zinc-blende HgSe [F-43m] by DFT (PBEsol) → K0 52 GPa [measured: bulk modulus = 51.6 GPa (zinc blende, high-pressure elastic constant measurement)]
B20 cobalt monosilicide by rVV10 → K0 214 GPa [measured: bulk modulus = 207 GPa]
δ-yttrium sesquisulfide by r2SCAN+D4 → a-axis length 10.173 Å, b 4.019 Å, unit-cell edge length c 17.582 Å, beta 98.64 deg
KCu4AsS4 [P21] by r2SCANh → a-axis length 6.530 Å, b 6.400 Å, unit-cell edge length c 9.579 Å, beta 103.38 deg